DFT results

formula; symmetry; case; method; volume [Å³/atom]; measured
C4H10N2O4; P212121; at 2 GPa; PET-MAD-S 1.6+D3(BJ) (machine-learned potential); 7.3; C4H10N2O4 (P212121) at ambient pressure: volume = 8.11 Å³/atom (diffraction)
TaSi5CGe5; P3m1; -; PET-OMAD-S (machine-learned potential); 19.4; -